Calculated properties

Task: estimate the GGA-PBE result for ordered Mg₀.₅Zn₀.₅Se [R3m] (remark: without LO-TO splitting).
Answer: top zone-centre optical mode 283 cm^-1

Task: estimate the r2SCAN meta-GGA result for Y₄Bi₃Sb [Pm3̄m] (shear strain of +3% between the [110] and [001] directions) (remark: without LO-TO splitting).
Answer: top zone-centre optical mode 152 cm^-1

Task: estimate the SevenNet-0 (machine-learned potential) result for Au₃Bi₃In₂Sn [P3m1] (remark: without LO-TO splitting).
Answer: top zone-centre optical mode 105 cm^-1

Task: estimate the SevenNet-0 (machine-learned potential) result for rock-salt indium nitride (-1.5% (001) biaxial strain) (remark: without LO-TO splitting).
Answer: top zone-centre optical mode 332 cm^-1
Measurements on InN (F-43m) find a highest zone-centre phonon of 457 cm⁻¹ (film, Raman scattering).